crystal	space group	case	theory	result	experiment
Mo4HgPb	C2/m, monoclinic	6 GPa	PBEsol	cell length a 9.854 Å; unit-cell parameter b 3.295 Å; lattice parameter c 6.554 Å; density 13.10 g/cm³; mean distance to the closest neighbouring atom 2.713 Å; min. Hg–1NN distance 2.870 Å	-
8H-carborundum	-	-	r²SCAN	cell length a 3.079 Å; lattice parameter c 20.14 Å; density 3.222 g/cm³; mean distance to the closest neighbouring atom 1.885 Å; min. C–1NN distance 1.885 Å; longest center-to-vertex distance in the C coordination polyhedron 1.893 Å	a = 3.079, c = 20.147 Å (8H, 300 K); SiC (4H, P63mc): density = 3.22 g/cm³ (298 K, from lattice parameters)
Ba2TiSnO6	P4/mmm, tetragonal	16 GPa	PBEsol	cell length a 5.567 Å; lattice parameter c 3.951 Å; density 7.285 g/cm³; mean distance to the closest neighbouring atom 2.107 Å; min. Ba–1NN distance 2.783 Å; longest center-to-vertex distance in the Ba coordination polyhedron 2.789 Å	-
Li8HfO6	R-3	at 2.5 GPa	r²SCAN	cell length a 5.398 Å; lattice parameter c 15.22 Å; density 4.281 g/cm³; mean distance to the closest neighbouring atom 1.911 Å; Hf-site bond length averaged over the 6 nearest neighbours 2.086 Å	-
Na2TaNbO6	Amm2, orthorhombic	+2.4% uniaxial strain parallel to [010]	PBE	cell length a 7.870 Å; unit-cell parameter b 5.773 Å; lattice parameter c 5.640 Å; density 5.390 g/cm³; mean distance to the closest neighbouring atom 2.032 Å; min. Ta–1NN distance 1.931 Å	-
CaHfPd10	P6/mmm	-	PBEsol	cell length a 5.136 Å; lattice parameter c 8.886 Å; density 10.49 g/cm³; mean distance to the closest neighbouring atom 2.668 Å	-
GeSb2Se2Te2	I-4m2, tetragonal	-	PBEsol	cell length a 5.807 Å; lattice parameter c 11.77 Å; density 6.105 g/cm³; mean distance to the closest neighbouring atom 2.872 Å	-
Hf2AgCd	P4mm	-1.5% biaxial strain in the (001) plane	PBE	cell length a 3.151 Å; lattice parameter c 8.332 Å; density 11.58 g/cm³; mean distance to the closest neighbouring atom 2.995 Å; min. Ag–1NN distance 2.951 Å; longest center-to-vertex distance in the Ag coordination polyhedron 3.151 Å	-
orthorhombic perovskite rubidium niobate	-	(001) biaxial strain, ε = -4.5%	PBEsol	cell length a 3.805 Å; unit-cell parameter b 5.533 Å; lattice parameter c 6.030 Å; density 5.922 g/cm³; mean distance to the closest neighbouring atom 2.049 Å; min. O–1NN distance 1.854 Å	RbNbO3 (orthorhombic perovskite, Amm2): a = 3.994, b = 5.822, c = 5.865 Å (single crystal, 293 K, single-crystal XRD, on the paper's own axes)
ordered Ta0.5Nb0.5P	Pmm2, orthorhombic	-	PBE	cell length a 3.325 Å; unit-cell parameter b 3.336 Å; lattice parameter c 5.758 Å; density 8.731 g/cm³; mean distance to the closest neighbouring atom 2.542 Å; min. Ta–1NN distance 2.541 Å	-
Nd4MnCd	F-43m	-	PBE	cell length a 14.07 Å	-
Ge2Sb2SeTe4	Cm, monoclinic	(001) biaxial strain, ε = +0.8%	PBEsol	cell length a 13.25 Å; unit-cell parameter b 5.985 Å; lattice parameter c 9.347 Å; density 6.167 g/cm³; mean distance to the closest neighbouring atom 2.796 Å; min. Sb–1NN distance 2.913 Å	-
WMoN	Imma	-	PBEsol	cell length a 4.176 Å; unit-cell parameter b 4.212 Å; lattice parameter c 8.145 Å; density 13.62 g/cm³; mean distance to the closest neighbouring atom 2.102 Å; min. W–1NN distance 2.098 Å	-
Ga2LuAlO6	R3, rhombohedral	-	PBE	cell length a 5.186 Å; lattice parameter c 13.58 Å; density 6.889 g/cm³; mean distance to the closest neighbouring atom 1.958 Å	-
WMoS3Se	P3m1	-1% biaxial strain in the (0001) plane	PBE+D3(BJ)	cell length a 3.149 Å; lattice parameter c 12.33 Å; density 7.135 g/cm³; mean distance to the closest neighbouring atom 2.419 Å; min. S–1NN distance 2.391 Å; longest center-to-vertex distance in the S coordination polyhedron 2.407 Å	-
rock-salt VC	Fm-3m	-	PBE	cell length a 4.158 Å; density 5.818 g/cm³; mean distance to the closest neighbouring atom 2.079 Å	a = 4.182 Å (293 K), density = 5.77 g/cm³ (specific gravity)
Fe3Co3Ga2C	P4mm	at 3 GPa	PBE	cell length a 3.731 Å; lattice parameter c 7.108 Å; density 8.319 g/cm³; mean distance to the closest neighbouring atom 2.166 Å; min. Ga–1NN distance 2.556 Å; longest center-to-vertex distance in the Ga coordination polyhedron 2.643 Å	-
V6As5P	P-62m	at 1.5 GPa	PBEsol	cell length a 5.517 Å; lattice parameter c 6.474 Å; density 6.920 g/cm³; mean distance to the closest neighbouring atom 2.414 Å; min. V–1NN distance 2.383 Å; longest center-to-vertex distance in the V coordination polyhedron 2.491 Å	-
Hf3Ti2Ga3	P63/mcm, hexagonal	-	r²SCAN	cell length a 7.822 Å; lattice parameter c 5.443 Å; density 9.678 g/cm³; mean distance to the closest neighbouring atom 2.722 Å; min. Ti–1NN distance 2.721 Å; longest center-to-vertex distance in the Ti coordination polyhedron 2.753 Å	-
LaPd3Se4	Pm-3n, cubic	-	PBE	cell length a 7.125 Å; density 7.108 g/cm³; mean distance to the closest neighbouring atom 2.590 Å; min. Se–1NN distance 2.519 Å; longest center-to-vertex distance in the Se coordination polyhedron 2.519 Å	-
Rb3NbSe4	I-42m, tetragonal	1.5 GPa	PBE	cell length a 7.210 Å; lattice parameter c 13.13 Å; density 3.236 g/cm³; mean distance to the closest neighbouring atom 2.737 Å; min. Rb–1NN distance 3.253 Å; longest center-to-vertex distance in the Rb coordination polyhedron 3.380 Å	-
LiMnAs	P4/nmm, tetragonal	(001) biaxial strain, ε = -0.5%	PBEsol	cell length a 4.051 Å; lattice parameter c 6.087 Å; density 4.547 g/cm³; mean distance to the closest neighbouring atom 2.512 Å; min. Mn–1NN distance 2.467 Å; longest center-to-vertex distance in the Mn coordination polyhedron 2.467 Å	unstrained LiMnAs (LiMnP type, P4/nmm): density = 4.02 g/cm³ (measured density); unstrained LiMnAs (P4/nmm): a = 4.263, c = 6.179 Å (diffraction)
CoCuSb6	Pmn21, orthorhombic	+3% uniaxial strain parallel to [010]	PBE+D3(BJ)	cell length a 4.012 Å; unit-cell parameter b 8.482 Å; lattice parameter c 10.61 Å; density 7.851 g/cm³; mean distance to the closest neighbouring atom 2.642 Å; min. Co–1NN distance 2.591 Å	-
Zn6SeSTe4	C222	-	r²SCAN	cell length a 5.937 Å; unit-cell parameter b 17.65 Å; lattice parameter c 5.937 Å; density 5.411 g/cm³; mean distance to the closest neighbouring atom 2.519 Å	-
PbSiP2	P3m1, trigonal	-	PBE+D3(BJ)	cell length a 3.720 Å; lattice parameter c 8.459 Å; density 4.869 g/cm³; mean distance to the closest neighbouring atom 2.347 Å; min. Si–1NN distance 2.206 Å; longest center-to-vertex distance in the Si coordination polyhedron 2.343 Å	-
HfW2Mo3N6	P-3m1, trigonal	8 GPa	PBEsol	cell length a 2.837 Å; lattice parameter c 17.07 Å; density 12.81 g/cm³; mean distance to the closest neighbouring atom 2.156 Å; min. Mo–1NN distance 2.143 Å; longest center-to-vertex distance in the Mo coordination polyhedron 2.179 Å	-
K3Fe2F9	P-62c	-	PBE+U	cell length a 5.957 Å; lattice parameter c 14.58 Å	-
MoO3	-	sheet	PBEsol	cell length a 3.672 Å; unit-cell parameter b 3.852 Å; mean distance to the closest neighbouring atom 1.760 Å; thickness between the outermost atoms 6.277 Å; min. O–1NN distance 1.672 Å; longest center-to-vertex distance in the O coordination polyhedron 1.931 Å	-
Sr2VO3F	P4/nmm, tetragonal	-	PBE+U	cell length a 3.949 Å; lattice parameter c 13.16 Å	-
MnCoP	Pnma, orthorhombic	-	PBEsol	cell length a 5.771 Å; unit-cell parameter b 3.412 Å; lattice parameter c 6.592 Å; density 7.411 g/cm³; mean distance to the closest neighbouring atom 2.228 Å; min. P–1NN distance 2.157 Å	a = 5.96, b = 3.49, c = 6.717 Å (diffraction, on the paper's own axes)
Sn5Si3	P3m1	-	PBEsol	cell length a 4.297 Å; lattice parameter c 14.28 Å; density 4.930 g/cm³; mean distance to the closest neighbouring atom 2.585 Å; min. Sn–1NN distance 2.606 Å; longest center-to-vertex distance in the Sn coordination polyhedron 2.823 Å	-
Ti2NbVO8	Pmmm, orthorhombic	-	PBEsol	cell length a 2.947 Å; unit-cell parameter b 6.532 Å; lattice parameter c 6.596 Å; density 4.806 g/cm³; mean distance to the closest neighbouring atom 1.962 Å; min. O–1NN distance 1.951 Å	-